formula & symmetry & case & method & remark & result & measured \\
\hline
orthorhombic bismuth selenide & - & +0.75% strain applied along the [010] axis & r²SCAN0 & - & computed smallest direct gap 2.354 eV & unstrained Bi2Se3 (R-3m): band gap 0.3 eV (298 K) \\
Mg$_{4}$WTe$_{3}$O$_{16}$ & C2 & - & HSE06 hybrid DFT & - & computed smallest direct gap 4.324 eV & - \\
InAlP$_{2}$ & P3m1 & - & HSE06 hybrid DFT & - & density 3.690 g/cm³; mean distance to the nearest neighbour 2.414 Å; lattice constant a 4.006 Å; lattice constant c 6.597 Å; mean distance from the P site to its 4 nearest neighbours 2.462 Å & - \\
C$_{6}$H$_{6}$N$_{2}$O$_{4}$S & Cc & +2.25% shear deformation between [001] and [010] & rVV10 & doubtful: the cell isn't fully relaxed & computed smallest direct gap 2.506 eV & - \\
Zr$_{5}$Te$_{4}$ & I4/m & +1% strain applied along the [100] axis & DFT (PBEsol) & - & density of states within about 0.2 eV of the Fermi level 0.610 states/eV per atom; energy relative to the unstrained cell 0.606 meV/atom; uniaxial stress, positive in tension 0.776 GPa & - \\
W$_{3}$Mo$_{2}$N$_{5}$ & Cm & -0.5% biaxial strain parallel to (001) & r2SCAN meta-GGA & - & lattice constant a 12.45 Å; lattice constant b 2.851 Å; lattice constant c 5.767 Å; density 13.30 g/cm³; mean distance to the nearest neighbour 2.162 Å; shortest distance from N to its first shell of neighbours 2.139 Å & - \\
Pt$_{2}$Al & Pnma & +1.5% biaxial strain parallel to (100) & HSE06 hybrid DFT & - & computed band gap 0.0 eV & - \\
Ni$_{3}$AgIn$_{4}$ & Im$\bar{3}$m & +0.75% shear deformation between [001] and [110] & DFT (PBEsol) & - & density of states within about 0.2 eV of the Fermi level 0.377 states/eV per atom; energy relative to the unstrained cell 0.122 meV/atom; shear stress 0.366 GPa & - \\
LuFeC$_{2}$ & P4/nmm & - & DFT (PBEsol) & without LO-TO splitting & top optical phonon 1089 cm-1 & - \\
Rb$_{2}$Pb$_{2}$PAs & P3m1 & - & PET-MAD-S 1.6 (machine-learned potential) & - & lowest optical phonon at the zone centre (negative if imaginary) 31.28 cm⁻¹ & - \\
C6H4N2O4 & P21/c & at 3 GPa & r²SCAN+D4 & - & volume 9 Å³/atom & C6H4N2O4 (P21/c) at ambient pressure: volume 10.37 Å³/atom (90 K, diffraction) \\
Si$_{3}$NbC$_{2}$N$_{2}$ & R3m & - & PET-OMat-S (machine-learned potential) & - & lowest optical phonon at the zone centre (negative if imaginary) -178.1 cm⁻¹ & - \\
InGeS$_{3}$ & C2/m & P = 1.5 GPa & evGW0@r²SCAN & - & computed band gap 1.9 eV & - \\
Ir$_{2}$CoAl$_{3}$ & P4/mmm & - & HSE06 hybrid DFT & - & computed band gap 0.0 eV & - \\
C$_{12}$H$_{4}$I$_{4}$O$_{2}$S$_{4}$ & P$\bar{1}$ & P = 8 GPa & optPBE-vdW & without LO-TO splitting & top optical phonon 3195 cm-1 & - \\
InGa$_{3}$Al$_{2}$N$_{6}$ & C222 & - & PET-OMAD-S (machine-learned potential) & - & energy of formation -0.8 eV/atom & - \\
U$_{2}$Nb & P6/mmm & - & DFT (PBEsol) & - & density of states within about 0.2 eV of the Fermi level 1.512 states/eV per atom; mean Fermi velocity 2.323 10⁵ m/s & - \\
Co2Ag3Al3 & P4/mmm & - & DFT (PBEsol) & - & density of states within about 0.2 eV of the Fermi level 0.486 states/eV per atom; spin polarisation near the Fermi level 5.95 %; largest spin moment on one atom 0.510 μB & - \\
KLiMg$_{3}$O$_{4}$ & Cm & - & MACE-MPA-0+D3(BJ) (machine-learned potential) & - & energy of formation -2.5 eV/atom & - \\
chromium dinitride (CrN$_{2}$) & P6$_{3}$/mmc & - & B3LYP & - & computed smallest direct gap 1.157 eV & - \\
IrCu$_{2}$Al$_{3}$ & P$\bar{3}$m1 & - & MACE-MPA-0 (machine-learned potential) & - & energy of formation -0.5 eV/atom & - \\
NdPd2Sn2 & I4/mmm & - & PET-OMat-S (machine-learned potential) & - & volume 23 Å³/atom & - \\
AuRhGeS$_{4}$ & Imma & - & DFT (PBEsol) & - & volume 18 Å³/atom & - \\
C$_{10}$H$_{16}$N$_{2}$O$_{2}$ & P$\bar{1}$ & P = 1 GPa & DD-RSH-CAM & - & computed band gap 6.0 eV & - \\